Crystal & Space group & Case & Functional & Remark & Result & measured \\
\hline
WMo3S8 & P-6m2 & +2% biaxial strain in the (0001) plane & PET-OMat-S+D3(BJ) (machine-learned potential) & - & volume 18.1 Å³/atom & - \\
NbTi4N5 & R-3m & - & LDA & - & density of states within about 0.2 eV of the Fermi level 0.442 states/eV per atom & - \\
Ta2NbN3 & P-6 & under biaxial strain of +0.5% in the (0001) plane & PBEsol & - & volume 11.3 Å³/atom & - \\
HfGe2SiO8 & Cmmm & under uniaxial strain of +3.6% in the [010] direction, other dimensions fixed & PBEsol & - & hole mass (harmonic mean over directions) 1.892 m_e; uniaxial stress, positive in tension 15.38 GPa & - \\
InGaNAs & R3m & under biaxial strain of -1% in the (11-20) plane & PBEsol & - & lattice constant a 3.595 Å; lattice constant c 19.65 Å; density 6.112 g/cm³; mean distance to the nearest neighbour 2.216 Å; shortest distance from N to its first shell of neighbours 2.108 Å; longest distance from N to its first shell of neighbours 2.154 Å & - \\
GeSi2 & I-4m2 & -2% uniaxial strain along [001] & GW (G₀W₀@PBE) & - & theoretical smallest direct gap 0.793 eV & - \\
W2MoO9 & P-3m1 & +3% strain applied along the [0001] axis & WC & - & theoretical band gap 0.30 eV & - \\
K2AuNbO4 & P-6m2 & - & PBEsol & - & volume 16.8 Å³/atom & - \\
Ag6InAuS4 & R-3 & - & PET-OMAD-S (machine-learned potential) & without LO-TO splitting & highest zone-center phonon 273 cm-1 & - \\
GeSi2N4 & Pm & +1.6% strain applied along the [100] axis & GFN1-xTB (tight binding) & - & energy relative to the unstrained cell 1.493 meV/atom; uniaxial stress, positive in tension 2.588 GPa & - \\
Mg3Zn3W2N8 & Pm & -1.5% biaxial strain in the (001) plane & SevenNet-l3i5 (machine-learned potential) & - & energy relative to the unstrained cell 3.221 meV/atom; mean in-plane stress, positive in tension -2.664 GPa & - \\
Ge2InGaTe5 & P3m1 & (0001) in-plane biaxial strain of +2.25%, no out-of-plane cell relaxation & rev-vdW-DF2 & doubtful & density of states within about 0.2 eV of the Fermi level 0.322 states/eV per atom & - \\
orthorhombic Cu2GeSe3 & Imm2 & under biaxial strain of -0.5% in the (001) plane & PET-OMat-S (machine-learned potential) & - & volume 22.2 Å³/atom & unstrained Cu2GeSe3 (Cc): volume 21.48 Å³/atom (293 K, diffraction) \\
GaAsP2Se6 & R3 & - & rVV10 & - & elastic constant C13 10.43 GPa; elastic constant C33 27.58 GPa; elastic constant C44 8.53 GPa; Poisson's ratio (Hill average) 0.369 & - \\
PtCo2Ni & P3m1 & -2.4% strain applied along the [1-100] axis & PW91 & - & magnetic moment 1.13 μB/atom & - \\
SnBiSbTe4 & - & two-dimensional crystal, +1% in-plane uniaxial strain perpendicular to the shortest lattice vector & LDA & - & electron affinity 4.74 eV & - \\
CdZnSSe & P3m1 & under biaxial strain of +1.5% in the (0001) plane & PBEsol & - & theoretical smallest direct gap 0.764 eV & Cd0.5Zn0.5S0.5Se0.5 (wurtzite, P63mc): band gap 2.45 eV (film, 300 K, optical transmission) \\
AuCuIn8 & C222 & under biaxial strain of -3% in the (001) plane & PBEsol & - & lattice constant a 6.006 Å; lattice constant b 11.57 Å; lattice constant c 6.491 Å; density 8.679 g/cm³; mean distance to the nearest neighbour 2.706 Å; shortest distance from Cu to its first shell of neighbours 2.671 Å & - \\
PtPd2 & Cmmm & - & PBE & - & energy relative to the I4/mmm order -5.150 meV/atom & - \\
BaCaTi2O6 & P4/mmm & - & rigid-ion Morse (force field) & - & volume 12.1 Å³/atom & - \\
GaAl3P2As2 & P3m1 & - & PBEsol & - & static dielectric constant 11.8 & - \\
NbMoV2O8 & Pmmm & - & PBE & - & magnetic moment 0.33 μB/atom & - \\
Ni7Al2Ga2 & P-6m2 & cell parameters taken from Ni7Al2Si2 & PBE & - & theoretical band gap 0.00 eV & - \\
Fe2Pt3Ni3 & Cmmm & +3% strain applied along the [010] axis & revTPSS & - & density of states within about 0.2 eV of the Fermi level 0.746 states/eV per atom; spin polarisation near the Fermi level -56.14 %; largest spin moment on one atom 3.192 μB & - \\